DFT results

Crystal & Space group & Case & Functional & Remark & Highest phonon wavenumber at q = 0 (without LO–TO splitting) [1/cm] & lab value \\
\hline
Cd2SSe & P3m1 & +0.75% biaxial strain in the (0001) plane & SevenNet-l3i5 (machine-learned potential) & without LO-TO splitting & 240 & - \\
PtS & P42/mmc & +1% biaxial strain in the (001) plane & SevenNet-0 (machine-learned potential) & without LO-TO splitting & 398 & - \\
CsGaF4 & #119 & - & DFT (r2SCAN) & without LO-TO splitting & 624 & - \\
L12 TiPt3 & #221 & biaxial ε∥ = -1.2%, (001) plane & DFT (PBEsol) & without LO-TO splitting & 188 & - \\
MoRu & #123 & - & DFT (PBEsol) & without LO-TO splitting & 214 & - \\
lead zirconium oxide & #99 & - & PET-OMAD-S (machine-learned potential) & without LO-TO splitting & 535 & - \\
cubic BaZrO3 & Pm-3m & - & rigid-ion Morse (force field) & without LO-TO splitting & 815 & highest zone-centre phonon = 516 cm⁻¹ (cubic perovskite, single crystal, infrared reflectivity with Kramers-Kronig analysis) \\
boron nitride & #187 & biaxial ε∥ = +1%, (0001) plane & r2SCAN+rVV10 & without LO-TO splitting & 1312 & unstrained BN (hexagonal, AA' stacking, P63/mmc): highest zone-centre phonon = 1367 cm⁻¹ (infrared spectroscopy) \\
rock-salt lead(II) selenide & - & biaxial ε∥ = -1%, (111) plane & PET-OMAD-S (machine-learned potential) & without LO-TO splitting & 56 & unstrained PbSe (rock-salt, Fm-3m): zone-centre TO phonon = 5.5 meV \\
yttrium tantalate & #115 & - & DFT (PBE) & without LO-TO splitting & 641 & YTaO4 (M fergusonite (monoclinic)): highest zone-centre phonon = 825 cm⁻¹ (Raman-active modes only, Raman spectroscopy) \\
rutile TiO2 & P42/mnm & at 4.5 GPa & DFT (PBE) & without LO-TO splitting & 798 & TiO2 (rutile, P42/mnm) at ambient pressure: highest zone-centre phonon = 826 cm⁻¹ (Raman) \\
Na2TaNbO6 & R3 & - & MACE-MPA-0 (machine-learned potential) & without LO-TO splitting & 906 & - \\
TiPtSi & #216 & uniaxial [001] strain of +1% & DFT (PBE) & without LO-TO splitting & 284 & - \\
Sr4BiNbO8 & #12 & - & SevenNet-l3i5 (machine-learned potential) & without LO-TO splitting & 661 & - \\
Cd2PI & #160 & biaxial ε∥ = -1%, (0001) plane & PBE+D3(BJ) & without LO-TO splitting & 301 & - \\
Ni2PAs & #187 & biaxial ε∥ = +2%, (0001) plane & PET-OMAD-S (machine-learned potential) & without LO-TO splitting & 341 & - \\
Na2Zn2SiSe & #99 & - & PET-OMAD-S (machine-learned potential) & without LO-TO splitting & 292 & - \\
rock-salt SnSb & Fm-3m & - & DFT (PBE) & without LO-TO splitting & 73 & - \\
LiTiO3 & P4mm & - & MACE-MPA-0 (machine-learned potential) & without LO-TO splitting & 582 & - \\
TiTaW2 & #123 & - & EAM (force field) & without LO-TO splitting & 273 & - \\
MnFe4Co3 & Cmm2 & - & MACE-MPA-0 (machine-learned potential) & without LO-TO splitting & 269 & - \\
In2PSb & #160 & pressure: 8 GPa & DFT (PBEsol) & without LO-TO splitting & 337 & - \\
WMo & #65 & ε_biax = +4.5% in the (010) plane, all other strains zero & EAM (force field) & without LO-TO splitting & 225 & - \\
LaAl4 & #139 & - & DFT (PBEsol) & without LO-TO splitting & 380 & - \\
matlockite-type SrFCl & #129 & uniaxial [100] strain of -1.5% & DFT (PBEsol) & without LO-TO splitting & 314 & - \\
Ca2Bi2Te5 & P-3m1 & - & rVV10 & without LO-TO splitting & 189 & - \\
CuAu-ordered AlGaN2 & - & biaxial ε∥ = -2%, (001) plane & PET-MAD-S 1.6+D3(BJ) (machine-learned potential) & without LO-TO splitting & 731 & - \\
Fe3Co2Pd & P4/mmm & - & PET-OMat-S (machine-learned potential) & without LO-TO splitting & 260 & - \\
TaZn2 & #227 & fixed MgZn2 cell & PET-MAD-S 1.6 (machine-learned potential) & without LO-TO splitting & 284 & - \\
Fe3Co3PtNi5 & #6 & - & PET-OMat-S (machine-learned potential) & without LO-TO splitting & 267 & - \\
D022 TaGa3 & - & - & PET-MAD-S 1.6 (machine-learned potential) & without LO-TO splitting & 228 & - \\
B2 YCu & - & - & DFT (r2SCAN) & without LO-TO splitting & 147 & - \\